DFT results

compound, symmetry, case, method, remark, result, expt.
B2 RhY, Pm-3m, -, PBEsol, -, mean atomic volume 19.3 Å³/atom, volume = 19.77 Å³/atom (diffraction)
CdNaP, P6_3mc, -, PET-OMAD-S (machine-learned potential), -, ΔE_f -0.25 eV per atom, -
AlRuTi5C3, R3m, -, PW91, -, N(E) within ~0.2 eV of E_F 0.429 states/eV per atom, -
Nb3HfO8, Immm, at 3 GPa, PBE, -, mean atomic volume 12.0 Å³/atom, -
Co, Im-3m, -, PBE, -, mean atomic volume 11.1 Å³/atom, Co (Fm-3m): volume = 11.17 Å³/atom (diffraction)
cubic SrF2, Fm-3m, -, LDA, -, calculated E_g 6.92 eV, -
ordered AlP0.4As0.4Sb0.2, R3m, -, MACE-MPA-0+D3(BJ) (machine-learned potential), -, min. optical phonon freq. at Γ (imag. as negative) 47.52 1/cm, -
cubic BaTiO3, Pm-3m, -, LDA (VWN), -, average electron effective mass 0.55 m_e, BaTiO3 (P4mm): electron mass = 6.5 m_e
BiCa4As, I4mm, at 1.5 GPa, PBEsol, without LO-TO splitting, maximum zone-center phonon frequency (no LO-TO splitting) 235 1/cm, -
TaAlBa2Se6, P4/mmm, -, PBE, -, a-axis lattice constant 5.102 Å; length of lattice vector c 10.32 Å; mass density 5.911 g/cm³; average nearest-neighbor distance 2.735 Å; shortest Ba–neighbor distance in the first coordination shell 3.466 Å; largest Ba–ligand distance in the first coordination shell 3.798 Å, -
AlGa2ScO6, R3, +4.5% shear strain between [0001] and [11-20], PBE, -, average nearest-neighbor distance 1.937 Å; shortest Sc–neighbor distance in the first coordination shell 2.028 Å; largest Sc–ligand distance in the first coordination shell 2.235 Å, -
ordered Ta0.5Nb0.5SSe, P-6m2, on the lattice of TaReS2Se2, WC, -, N(E) within ~0.2 eV of E_F 0.848 states/eV per atom, -
ZrCaNa2O4, P-1, -, MACE-MPA-0+D3(BJ) (machine-learned potential), -, mean atomic volume 13.0 Å³/atom, -
ordered Hf0.6Zr0.4S2, C2/m, +2% uniaxial strain along [010], PBE+D3(BJ), -, largest Zr–ligand distance in the first coordination shell 2.567 Å; average lateral strain -0.361 %, -
cubic perovskite SnPbO3, -, on the lattice of BaSnO3, r²SCAN, -, average nearest-neighbor distance 2.239 Å; mean distance between the lead site and the 12 closest atoms 2.924 Å, -
MnFeNi6, Cmmm, "+3% biaxial strain in the (001) plane, other dimensions held", PBEsol, -, average nearest-neighbor distance 2.496 Å; shortest Mn–neighbor distance in the first coordination shell 2.508 Å; largest Mn–ligand distance in the first coordination shell 2.568 Å, -